{"formula": "C₁₆H₈N₂", "sg": "P1̄, no. 2", "xc": "rVV10", "volume [Å³ per atom]": 10.1, "experiment": "volume 10.38 Å³/atom (103 K, diffraction)"}
{"formula": "Co₃Pt₂", "sg": "P3̄m1, no. 164", "case": "-1.5% biaxial strain in the (0001) plane", "xc": "GGA-PBEsol", "lattice constant a [Å]": 2.592, "lattice constant c [Å]": 21.36, "density [g/cm³]": 15.15, "mean distance to the nearest neighbour [Å]": 2.491, "shortest distance from Pt to its first shell of neighbours [Å]": 2.592, "longest distance from Pt to its first shell of neighbours [Å]": 2.899}
{"formula": "ordered CdSi₀.₅Ge₀.₅P₁.₅Sb₀.₅", "sg": "P1, no. 1", "xc": "PBEsol+D3(BJ)", "theoretical band gap [eV]": 0.71}
{"formula": "C₁₆F₈I₂", "sg": "P2₁/c, no. 14", "case": "at 4 GPa", "xc": "HSE06+D3(BJ)", "theoretical band gap [eV]": 2.68}
{"formula": "La₂LuO₉Y₃", "sg": "P3m1, no. 156", "case": "-1.2% uniaxial strain along [0001]", "xc": "GGA-PBEsol", "theoretical smallest direct gap [eV]": 3.925}
{"formula": "Bi4As2S3", "sg": "P-3m1", "xc": "SevenNet-l3i5+D3(BJ) (machine-learned potential)", "elastic constant C44 [GPa]": 33.62, "Poisson's ratio (Hill average)": 0.294}
{"formula": "Ba₂CoN₂Zn", "sg": "Pmmm, no. 47", "xc": "GGA-PBEsol", "density of states within about 0.4 eV of the Fermi level [states/eV per atom]": 0.352, "largest spin moment on one atom [μB]": 0.646}
{"formula": "V2Mn2C3", "sg": "C2/m", "xc": "GGA-PBEsol", "formation energy [eV per atom]": -0.31}
{"formula": "LaPt2GeSb", "sg": "P4/nmm", "xc": "HSE06 hybrid DFT", "remark": "doubtful: it includes the strain energy of another functional's geometry", "formation energy [eV per atom]": -1.14}
{"formula": "As₃SbTe₆", "sg": "P2₁/m, no. 11", "case": "+2.4% biaxial strain in the (001) plane", "xc": "TM", "electron effective mass [electron masses]": 0.19}
{"formula": "Al₅Fe₆Mn", "sg": "Cmmm, no. 65", "case": "-1% biaxial strain in the (001) plane", "xc": "PBEsol+DMFT", "largest lasting moment of a d shell in the paramagnet [μB]": 2.257, "largest instantaneous moment of a d shell [μB]": 2.752, "mass enhancement of the quasiparticles": 2.530}
{"formula": "O₂SbTi₃", "sg": "P3̄m1, no. 164", "case": "at 9 GPa", "xc": "HSE06 hybrid DFT", "density of states within about 0.2 eV of the Fermi level [states/eV per atom]": 0.516}
{"formula": "Sr2PtAl", "sg": "R3m", "xc": "MACE-MPA-0 (machine-learned potential)", "volume [Å³ per atom]": 34.0}
{"formula": "Cs₂F₆Pb", "sg": "Fm3̄m, no. 225", "case": "on the lattice of Cs2SnF6", "xc": "GGA-PBEsol", "remark": "doubtful", "hole mass (harmonic mean over directions) [m_e]": 5.846}
{"formula": "C₄H₆O₄", "sg": "P2₁/c, no. 14", "xc": "rVV10", "shear modulus (Hill average) [GPa]": 5.24, "Young's modulus (Hill average) [GPa]": 13.98, "Poisson's ratio (Hill average)": 0.333}
{"formula": "HfN₄NbV₂", "sg": "P4/mmm, no. 123", "xc": "SCAN", "density of states within about 0.2 eV of the Fermi level [states/eV per atom]": 0.456, "spin polarisation near the Fermi level [%]": 39.61, "largest spin moment on one atom [μB]": 1.906}
{"formula": "AlCo₃S₄", "sg": "I4̄2m, no. 121", "xc": "r2SCAN meta-GGA", "formation energy [eV per atom]": -0.71}
{"formula": "HfPt2Se5Te", "sg": "P3m1", "case": "+1.5% biaxial strain in the (0001) plane, other dimensions held", "xc": "HSE12s+SOC", "density of states within about 0.2 eV of the Fermi level [states/eV per atom]": 0.061}
{"formula": "PdGeSe4", "sg": "P2/m", "case": "+2% biaxial strain in the (100) plane", "xc": "HSE06+D3(BJ)", "density of states within about 0.2 eV of the Fermi level [states/eV per atom]": 0.074}
{"formula": "Ta3VMoC5", "sg": "Cm", "xc": "r2SCAN meta-GGA", "volume [Å³ per atom]": 10.6}
{"formula": "Ca₆Cd₂N", "sg": "Fm3̄m, no. 225", "case": "+1% biaxial strain in the (111) plane", "xc": "MACE-MPA-0 (machine-learned potential)", "energy relative to the unstrained cell [meV/atom]": 1.105, "mean in-plane stress, positive in tension [GPa]": 0.605}
{"formula": "Co₂Cu₄Ni", "sg": "P1, no. 1", "case": "on the lattice of Co2PtCu4", "xc": "GGA-PBEsol", "density of states within about 0.2 eV of the Fermi level [states/eV per atom]": 0.948, "spin polarisation near the Fermi level [%]": -63.14, "largest spin moment on one atom [μB]": 1.632}
{"formula": "ordered In₁.₅Al₁.₅NAs₂", "sg": "P3m1, no. 156", "xc": "r²SCAN+D3(BJ)", "density of states within about 0.4 eV of the Fermi level [states/eV per atom]": 0.077}
{"formula": "chalcopyrite CdP₂Sn", "sg": "I4̄2d, no. 122", "xc": "GGA-PBEsol", "hole mass (harmonic mean over directions) [m_e]": 0.089}